At the DFT-PBE level, NbTiCN in R3m, #160 shows a formation energy of -1.1 eV per atom.
According to DFT-PBEsol, a neutral Co antisite on the Al site in Al2CoO4 spinel (28-atom supercell, referenced to the pure elements) has a formation energy of 4.7 eV.
According to PET-OMAD-S (machine-learned potential), a neutral Ru-on-Ta antisite in TiTaRu2 in P4/mmm (32-atom cell, from the pure elements) has a formation energy of 0.5 eV.
At the HSE06@PBE level, A-La2O3(0001) (18.1-Å-thick slab) shows an ionization potential of 6.6 eV.
According to DFT (LDA), a sheet of alpha-GeSe in Pnma (3 layers) has an electron affinity of 3.9 eV. As measured, GeSe (Pnma) has an electron affinity of 4.27 eV (ionisation energy less the band gap).
At the DFT (LDA) level, a 2D sheet of VF4 in P2_1/c, #14 (1 monolayer) shows an electron affinity of 7.3 eV.
At the DFT (LDA) level, a Ni substitutional on Cr in CrMoW2N4 in P-3m1, #164 (site fraction 1/4) (remark: doubtful) shows a substitution energy of 1.5 eV.
At the DFT-PBEsol level, P substituting for As in a sheet of WAsBr (under +2% of biaxial strain in its plane, 1 in 12) (remark: doubtful) shows an ionization potential of 5.9 eV.
According to revPBE+D3(BJ), a 2D sheet of Cu2SeTe in Pmm2, #25 (3-layer-thick film) has a density of states within about 0.2 eV of the Fermi level of 0.423 states/eV per atom.
At the DFT-PBEsol level, an Al substitutional on Mg in B3 MgSe (x_Al = 12.5%) (remark: doubtful) shows a net spin moment of the cell of 0.090 μB and a largest spin moment on one atom of 0.014 μB.
At the rev-vdW-DF2 level, GeSb2Se2Te2 in R3m, #160 shows a lattice constant a of 4.160 Å and a lattice constant c of 39.98 Å.
According to DFT-PBEsol, CuCsO in Cmcm, #63 has a volume of 25 Å³ per atom. Experiment gives it a volume of 25.60 Å³/atom (diffraction).
According to DFT-PBEsol, SnSiO4(110) in C222_1, #20 (15.3-Å-thick slab) has an electron affinity of 5.8 eV.
According to DFT-PBE, YLuV2O8 in I-4 has a formation energy of -3.0 eV per atom.
According to GFN1-xTB (tight binding), zinc-blende InP in F-43m has a longitudinal speed of sound in a polycrystal of 4.716 km/s, a transverse speed of sound in a polycrystal of 2.331 km/s and an elastic Debye temperature of 260.8 K. In experiments on it, the longitudinal speed of sound is 5.13 km/s (zincblende, 300 K), the transverse speed of sound is 3.08 km/s and the Debye temperature is 321 K.
According to DFT-PBEsol, arsenopyrite-type FeSbS(010) (11.7-Å-thick slab) (remark: doubtful) has an electron affinity of 4.7 eV.
At the HSE06@PBE level, a 2D sheet of Janus SnSSe (3-layer-thick film) (remark: doubtful) shows an ionization potential of 6.1 eV.
According to PBE+D3(BJ), a sheet of WMoS4 in Cm (1 layer) has a cleavage energy of 0.5 J/m².
According to DFT-PBEsol, PbNb6Si in Pm-3, #200 has a volume of 17 Å³ per atom.
At the PET-MAD-S 1.6 (machine-learned potential) level, neutral interstitial C in rocksalt NbC (32-atom supercell, Nb-rich conditions) shows a formation energy of 5.5 eV.
According to DFT-PBE, InCuS2(11-20) in P3m1, #156 (7.9-Å-thick slab) has a surface energy of 0.3 J/m².
According to DFT-PBE, a neutral O-site vacancy (site 4 of 4) in Mg4GeSiO8 in P3m1, #156 (28-atom supercell) has a largest shift of a host atom of 0.281 Å.
At the PET-OMat-S (machine-learned potential) level, Zn5S4Te in I-4m2, #119 shows a bulk modulus of 62 GPa.
At the DFT-PBEsol level, a Hf substitutional on Y in YGe3 in C2/c, #15 (site fraction 1/8) shows a density of states within about 0.4 eV of the Fermi level of 0.312 states/eV per atom.
At the MACE-MPA-0+D3(BJ) (machine-learned potential) level, ZrHfGe2O8 in I-4, #82 shows a formation energy of -2.8 eV per atom.
At the DFT (r2SCAN) level, a neutral N-site vacancy (site 1 of 2) in Hf4CN2 in I-4m2, #119 (35-atom supercell) shows a density of states within about 0.4 eV of the Fermi level of 0.456 states/eV per atom.
At the DFT-PBEsol level, the (10-11) surface of NiFe in R-3m (6.4 Å film) shows a net magnetic moment of 1.7 μB per atom.
According to rev-vdW-DF2, a 2D sheet of In2SeS in R3m, #160 (1 monolayer) (remark: doubtful: it includes the strain energy of another functional's geometry) has a formation energy of -0.5 eV per atom.
At the PET-OMAD-S (machine-learned potential) level, the (100) surface of HfTa4C5 in C2/m (4.6 Å film) shows a surface energy of 4.1 J/m².
At the PET-OMAD-S (machine-learned potential) level, CoHgPd2O4 in C2/m, #12 shows a shear modulus (Hill average) of 43.49 GPa and a Young's modulus (Hill average) of 117.7 GPa.
At the HSE06@PBE level, HgMgSeTe(11-20) in R3m, #160 (4.4-Å-thick slab) shows a computed smallest direct gap of 2.824 eV.
At the DFT-PBE level, GaAlSc8N10 in R-3m, #166 (remark: doubtful: the gap is so narrow that the bands may be inverted) shows a hole mass (harmonic mean over directions) of 0.546 m_e.